Simulation summary

With HSE06, we obtain for OsAsP [Pbca] a computed band gap of 0.00 eV. With r2SCAN+rVV10, we obtain for Cs3F7Si [P4/mbm, no. 127] a volume of 18.5 Å³ per atom. In experiments on it, the volume is 19.35 Å³/atom (diffraction). Calculations on ILa2NaSb3Se [C2/m, no. 12] with r2SCAN+rVV10 yield a net moment of 0.00 μB per atom. Calculations on an Al3MnNi2(0001) slab [P-3m1, no. 164] with r2SCAN yield a surface energy of 1.69 J/m².